DFT results

We ran r2SCAN+rVV10 on K4(SO4)Te in R3m and found that its volume per atom is 26.4 Å^3/atom.
When BeSiN2 (Pna21) is measured, the volume is 8.36 Å³/atom (diffraction). We ran r2SCAN meta-GGA on beryllium silicon nitride in Pmc21 and found that its volume per atom is 8.3 Å^3/atom.
When Sc3NiC4 in Immm is calculated with r2SCAN meta-GGA, the volume per atom is 11.1 Å^3/atom.
We ran r2SCAN meta-GGA on Ba2CaGa6 in P6/mmm and found that its volume per atom is 26.6 Å^3/atom.
We ran HSE06 hybrid DFT on CrMoCl6 in P-31m and found that its volume per atom is 31.7 Å^3/atom.
We ran r2SCAN meta-GGA on LiZnMn2S4 in I-4 and found that its volume per atom is 20.4 Å^3/atom.
When Sr3Ga2P4 in C2/c is calculated with r2SCAN+rVV10, the volume per atom is 24.6 Å^3/atom.
We ran DFT (PBE) on Sc2Rh5BeB2 in P4/mbm and found that its volume per atom is 12.7 Å^3/atom.
We ran HSEsol on KAlTe2 in P212121 and found that its volume per atom is 35.0 Å^3/atom.
We ran r2SCAN+rVV10 on Pb2GaBr6Cl in P1 and found that its volume per atom is 30.2 Å^3/atom.
When yttrium oxybromide in I4/mmm is calculated with r2SCAN+D3, the volume per atom is 22.9 Å^3/atom.
When Ta2BS2 in P-3m1 is calculated with r2SCAN meta-GGA, the volume per atom is 17.1 Å^3/atom.